First-principles data

| Crystal | Symmetry | lab value | Method | Volume [Å³/atom] |
|---|---|---|---|---|
| rhombohedral Y2Zr3C4 | R-3m | - | r2SCAN meta-GGA | 16.2 |
| orthorhombic SnTeO5 | C222_1 | - | r2SCAN meta-GGA | 11.5 |
| tetragonal Ni2B | I4/mcm | volume 8.82 Å³/atom (diffraction) | r2SCAN meta-GGA | 8.5 |
| triclinic Na4MgHgF8 | P-1 | - | r²SCAN+rVV10 | 13.4 |
| cubic WN | Pm-3m | WN (P-6m2): volume 10.23 Å³/atom (diffraction) | r2SCAN meta-GGA | 11.5 |
| NdNiGa2 | Cmmm | volume 19.02 Å³/atom (diffraction) | r2SCAN meta-GGA | 18.9 |
| Ni7Sb2As6 | P-3m1 | - | r2SCAN meta-GGA | 15.6 |
| MnCu2Be | P4/mmm | - | r2SCAN meta-GGA | 11.3 |
| monoclinic Na4SiO4 | C2/c | Na4SiO4 (P-1): volume 12.71 Å³/atom (diffraction) | r2SCAN meta-GGA | 12.8 |
| orthorhombic NpO3F | Immm | - | r2SCAN meta-GGA | 15.4 |
| orthorhombic Sr3O(CO4) | Pnma | - | r2SCAN meta-GGA | 13.5 |
| rhombohedral LaGdBr6 | R3 | - | r²SCAN+rVV10 | 37.2 |
| rhombohedral HgGeO3 | R-3 | - | r²SCAN+rVV10 | 11.8 |
| tetragonal ThNiBeC | P4/nmm | - | r2SCAN meta-GGA | 14.2 |
| trigonal PbCu2SiS4 | P3_1 | - | r2SCAN meta-GGA | 20.0 |
| monoclinic Na3Al2(PO4)3 | C2/c | - | r2SCAN meta-GGA | 11.0 |